TaNbO5 [Pm, monoclinic], (010)-plane biaxial strain: +2%
functional: rSCAN
calculated direct gap E_g,dir: 2.893 eV

Ba2TiSnO6 [Amm2], +1.6% uniaxial strain along [001]
functional: PBEsol+U
calculated direct gap E_g,dir: 2.148 eV

2H-gallium phosphide
functional: TASK
calculated direct gap E_g,dir: 2.350 eV
experimental value: GaP (P63mc): band gap = 2.19 eV (nanostructure, film, 10 K, photoluminescence excitation)

ordered LiTa0.5Nb0.5O3 [R3, rhombohedral]
functional: GW (G0W0@PBE)
calculated direct gap E_g,dir: 5.124 eV

MgZn5O6 [Cm, monoclinic], +2.4% uniaxial strain parallel to [100]
functional: LDA
calculated direct gap E_g,dir: 0.958 eV

ordered Cd0.5Zn0.5S [P3m1, trigonal], (10-10)-plane biaxial strain: -1.2%
functional: PBE0@PBE
calculated direct gap E_g,dir: 2.934 eV

InGa2Al3N6 [P3m1, trigonal]
functional: LDA
calculated direct gap E_g,dir: 1.245 eV

strontium peroxide (SrO2) [I4/mmm, tetragonal]
functional: HSE06@PBE
calculated direct gap E_g,dir: 4.875 eV

B2AlP2As [P3m1, trigonal], +2.4% uniaxial strain parallel to [0001]
functional: GW (G0W0@PBE)
calculated direct gap E_g,dir: 2.441 eV

SrIn2HfO6 [R32], at 12 GPa
functional: HSE06@PBE
calculated direct gap E_g,dir: 4.337 eV

ordered Mg0.5Cd0.5Sn0.5Ge0.5O3 [R3, rhombohedral]
functional: TASK
calculated direct gap E_g,dir: 3.112 eV

NaSbTe2 [R-3m], +2.4% uniaxial strain along [0001]
functional: HSE06@PBE
calculated direct gap E_g,dir: 1.554 eV
experimental value: unstrained NaSbTe2 (alloy, Fm-3m): band gap = 0.47 eV